Q: What does DFT-PBE give for B2 zirconium cobalt?
A: The site-resolved spin magnetic moment of Zr is 0.08 Bohr magnetons and the site-resolved spin magnetic moment of Co is 1.03 Bohr magnetons.

Task: estimate the BEEF-vdW result for C15 ZrFe2 in Fd-3m.
Answer: site-resolved spin magnetic moment of Zr 0.52 Bohr magnetons and site-resolved spin magnetic moment of Fe 2.10 Bohr magnetons
When it is measured, the ordered moment is -0.32 μB (single crystal, for Zr, 4.2 K, polarized and unpolarized neutron diffraction) and the ordered moment is 2.11 μB (for Fe, leaving out a diffuse negative magnetisation, at 4.2 K, by polarised neutron diffraction, on a single crystal).

Q: What does BLYP give for Zr2Co in I4/mcm?
A: The site-resolved spin magnetic moment of Zr is 0.00 Bohr magnetons and the site-resolved spin magnetic moment of Co is 0.00 Bohr magnetons.

Q: What does DFT-PBEsol give for AuBe5-type ZrNi5 in F-43m?
A: The site-resolved spin magnetic moment of Zr is 0.01 Bohr magnetons and the site-resolved spin magnetic moment of Ni is 0.18 Bohr magnetons.